Computed values

| Crystal | Symmetry | Case | Method | Volume [Å³/atom] | measured |
|---|---|---|---|---|---|
| Zr3Sc3Rh4In6 | Amm2, No. 38 | - | PBEsol | 19.4 | - |
| Ti5Al | Cmmm, No. 65 | (001) in-plane biaxial strain of -1.6% | EAM (force field) | 17.0 | - |
| ZnMn2CrO6 | R3, No. 146 | - | CHGNet 0.3.0 (machine-learned potential) | 10.5 | - |
| Mg2AgO6I | R3, No. 146 | ordered R3 structure with 62% unlike-atom pairs | SevenNet-0 (machine-learned potential) | 12.4 | - |
| RaSiCl6 | R-3, No. 148 | - | HSE06 | 25.8 | - |
| C6H8N10O10 | P-1, No. 2 | (001) in-plane biaxial strain of +1% | HSE06+D3 | 10.2 | unstrained C6H8N10O10 (P-1): volume 10.11 Å³/atom (173 K, diffraction) |
| PtAgF6 | R-3, No. 148 | +2% axial strain in the [1-100] direction | PBEsol | 13.8 | - |
| YSiTe3 | P-31m, No. 162 | - | r²SCAN+D3(BJ) | 33.2 | - |